Simulation summary

fluorite-type CoSi<sub>2</sub>, P = 1.5 GPa by DFT (r2SCAN) -> V/N 12.4 Å³ per atom; vs experiment: CoSi2 (Fm-3m) at ambient pressure: volume = 12.87 Å³/atom (diffraction)
Na6LiCuS4 [C2/m] by PET-MAD-S 1.6 (machine-learned potential) -> V/N 22.4 Å³ per atom
K<sub>2</sub>PbZnBr<sub>6</sub> [P4/mmm, no. 123], P = 1.5 GPa by DFT-PBE -> V/N 34.4 Å³ per atom
ordered WSe<sub>1.5</sub>Te<sub>0.5</sub> [P3m1, no. 156], P = 4 GPa by rev-vdW-DF2 -> V/N 20.3 Å³ per atom
KYIn2Sb2 [Pmm2], at 3 GPa by DFT-PBE -> V/N 27.8 Å³ per atom
CuBiAsCl [R3m, no. 160], P = 4 GPa by PBE+D3(BJ) -> V/N 24.3 Å³ per atom
diamond-cubic Ge [Fd-3m, no. 227] by PET-OMAD-S (machine-learned potential) -> V/N 22.8 Å³ per atom; vs experiment: volume = 22.64 Å³/atom (298 K, diffraction)
monoclinic indium gallium aluminum nitride (InGaAl4N6) [No. 8], ε_[010] = -2.25%, uniaxial by SevenNet-l3i5 (machine-learned potential) -> V/N 11.5 Å³ per atom
BiTeCl [P6<sub>3</sub>mc, no. 186], +0.75% uniaxial strain parallel to [0001] by MACE-MPA-0+D3(BJ) (machine-learned potential) -> V/N 32.7 Å³ per atom
LaYO<sub>3</sub> [R-3c, no. 167], P = 2 GPa by DFT (LDA) -> V/N 14.5 Å³ per atom
rock-salt SnTe by SevenNet-l3i5 (machine-learned potential) -> V/N 33.0 Å³ per atom; vs experiment: volume = 31.55 Å³/atom (diffraction)
PdNi<sub>3</sub>Ag<sub>2</sub>Sn<sub>2</sub> [Pm, no. 6], biaxial ε<sub>∥</sub> = +1.5%, (010) plane by revPBE -> V/N 16.3 Å³ per atom
tetragonal WSi<sub>2</sub> [I4/mmm, no. 139], +1% uniaxial strain parallel to [001] by PET-OMat-S (machine-learned potential) -> V/N 13.8 Å³ per atom; vs experiment: unstrained WSi2 (I4/mmm): volume = 13.48 Å³/atom (diffraction)
tetrataenite (NiFe) by DFT-PBEsol -> V/N 10.8 Å³ per atom; vs experiment: volume = 11.49 Å³/atom (diffraction)
RuCoNiSi6 [P3m1], at 1.5 GPa by DFT-PBEsol -> V/N 13.4 Å³ per atom
La2YSc3O9 [P3m1] by DFT (r2SCAN) -> V/N 13.2 Å³ per atom